r²SCAN gives Au3RhHf2 (P4mm) a volume of 18 Å3/atom.
PBEsol gives Y3SiN (P4/mbm) a volume of 20 Å3/atom.
r2SCAN+rVV10 predicts that TlAgSe (Pnma) has a volume of 24 Å3/atom. Experiment gives it a volume of 25.11 Å³/atom (diffraction).
r²SCAN predicts that LiLa2IrO6 (P21/c) has a volume of 12 Å3/atom. When it is measured, the volume is 12.29 Å³/atom (diffraction).
r2SCAN+rVV10 predicts that Bi2Sr2Te5 (P-3m1) has a volume of 36 Å3/atom.
PBEsol gives HfZrTi2Sb2 (I4mm) a volume of 20 Å3/atom.
r²SCAN predicts that Au2MnAl (Fm-3m) has a volume of 16 Å3/atom.
r²SCAN predicts that UHTe (P-6m2) has a volume of 21 Å3/atom.